DFT results

When NbSe2 [P63/mmc] (at the lattice parameters of NbS2) is calculated with PBE+D3(BJ), the density of states N(E) averaged over approximately EF ± 0.2 eV is 0.707 states/eV per atom.
When Zn4SSeTe2 [P3m1] is calculated with PBE, the average electron effective mass is 0.09 m₀.
When NiAs-type CrSb ((10-10) plane strained biaxially by +3.6%) is calculated with PET-OMat-S (machine-learned potential), the atomic volume is 21.4 Å3/atom. As measured, unstrained CrSb (P63/mmc) has a volume of 19.88 Å³/atom (diffraction).
When GeSi2 [Imm2] is calculated with PET-OMAD-S (machine-learned potential), the atomic volume is 20.8 Å3/atom.